First-principles data

When CaSn4Te5 [Imm2] is calculated with HSE06, the calculated smallest direct gap is 0.55 eV.
We ran HSE06 on beta-cristobalite-type germanium dioxide [I-42d] and found that its calculated smallest direct gap is 6.00 eV, its calculated band gap with SOC is 5.81 eV, its density ρ is 3.50 g/cm^3 and its decomposition energy (negative if stable) is 10 meV/atom. When GeO2 (phase not stated) is measured, the density is 4.228 g/cm³ (given as specific gravity). When GeO2 (rutile, P42/mnm) is measured, the band gap is 4.68 eV.
We ran r2SCAN on Ga7AsN6 [R3] and found that its calculated smallest direct gap is 1.62 eV.
When KB3S5 [P1] is calculated with r2SCAN+rVV10, the calculated smallest direct gap is 2.91 eV.
We ran HSE06 on GaAl3N4 [R3m] and found that its calculated smallest direct gap is 4.47 eV, its calculated band gap with SOC is 4.16 eV, its density ρ is 4.03 g/cm^3 and its decomposition energy (negative if stable) is 27 meV/atom. Measurements on Al0.75Ga0.25N (alloy, wurtzite, P63mc) find a band gap of 5.25 eV (film, 300 K, deep-UV photoluminescence). Measurements on GaAl3N4 (alloy, P63mc) find a band gap of 5.2 eV (film, doped, 295 K, photoluminescence).
When SrHg3Ti4O12 [R3] is calculated with HSEsol, the calculated smallest direct gap is 3.30 eV, the calculated band gap with SOC is 3.21 eV, the density ρ is 8.00 g/cm^3 and the decomposition energy (negative if stable) is 41 meV/atom.
We ran HSE06 on Cs2PbSnBi2 [Pnma] and found that its calculated smallest direct gap is 1.17 eV and its calculated band gap with SOC is 1.12 eV.
We ran r2SCAN on beta-gallium oxide and found that its calculated smallest direct gap is 3.05 eV. Measurements on Ga2O3 (C2/m) find a smallest direct gap of 4.9 eV (β, ARPES).
We ran HSE06 on CsAuAl2Te4 [C2/c] and found that its calculated smallest direct gap is 2.37 eV.
We ran HSE06 on CdZnSe2 [P-4m2] and found that its calculated smallest direct gap is 1.79 eV and its calculated band gap with SOC is 1.66 eV. When CdZnSe2 (alloy, F-43m) is measured, the band gap is 2.1 eV (experimental value quoted from Adachi's 2009 compilation).
When Bi8SiF6 [I4mm] is calculated with HSE06, the calculated smallest direct gap is 0.51 eV.
When Na4CaBi2 [I-42d] is calculated with HSE06+D3, the calculated smallest direct gap is 1.05 eV, the density ρ is 4.64 g/cm^3 and the decomposition energy (negative if stable) is 111 meV/atom.
We ran HSE06 on PtHfO4 [Pmn2_1] and found that its calculated smallest direct gap is 2.95 eV.
When LiPaO3 [R-3c] is calculated with r2SCAN, the calculated smallest direct gap is 3.66 eV.
When Be5Te4Se [I-4m2] is calculated with HSE06, the calculated smallest direct gap is 2.62 eV.
When lithium metaborate [Cmc2_1] is calculated with HSE06, the calculated smallest direct gap is 7.07 eV. Measurements on LiBO2 (P21/c) find an optical gap of 7.56 eV (vacuum-UV transmission cutoff).
When Al7O3(PO4)5 [C2] is calculated with HSE06, the calculated smallest direct gap is 7.12 eV.
When CoMnSe2 [P-4m2] is calculated with HSE06, the calculated smallest direct gap is 2.84 eV and the calculated band gap with SOC is 2.50 eV.
When BiGeAsO6 [P312] is calculated with HSE06, the calculated smallest direct gap is 4.26 eV and the calculated band gap with SOC is 3.27 eV.
We ran HSE06 on beryllium phosphide [P2_13] and found that its calculated smallest direct gap is 2.38 eV.
When TiSn3O8 [Pmm2] (NM calculation) is calculated with r2SCAN, the calculated smallest direct gap is 2.40 eV.
We ran r2SCAN+rVV10 on Cs4OI2 [I4/mmm] and found that its calculated smallest direct gap is 1.22 eV.
When Sn3W4S11 [P-3] is calculated with HSE06, the calculated smallest direct gap is 1.50 eV.
We ran HSE06 on TlPuO4 [P21/c] and found that its calculated smallest direct gap is 2.72 eV and its calculated band gap with SOC is 2.08 eV.
When Li2MgNb4Ru4Ge4 [P-42m] is calculated with HSE06, the calculated smallest direct gap is 1.78 eV, the density ρ is 8.22 g/cm^3 and the decomposition energy (negative if stable) is 26 meV/atom.
We ran r2SCAN on MgAu2O4 [C2221] and found that its calculated smallest direct gap is 1.59 eV.
When lanthanum nitride [R3m] is calculated with HSE06, the calculated smallest direct gap is 1.66 eV.
When CaGeN2 [P2_12_12_1] is calculated with r2SCAN, the calculated smallest direct gap is 3.41 eV.
We ran HSE06 on Cs3CuSnTe4 [P212121] and found that its calculated smallest direct gap is 1.84 eV and its calculated band gap with SOC is 1.63 eV.
When ZnGaO(PO4) [Pnnm] is calculated with HSE06, the calculated smallest direct gap is 4.74 eV and the calculated band gap with SOC is 4.37 eV.
When Pb2GeO6 [P321] is calculated with HSE06, the calculated smallest direct gap is 0.77 eV and the calculated band gap with SOC is 0.80 eV.
We ran HSE06 on CuAsSe [Pnma] and found that its calculated smallest direct gap is 0.25 eV, its calculated band gap with SOC is 0.09 eV, its density ρ is 5.53 g/cm^3 and its decomposition energy (negative if stable) is -41 meV/atom. Experiment gives CuAsSe (Pbcn) a density of 5.5 g/cm³ (single crystal, measured density).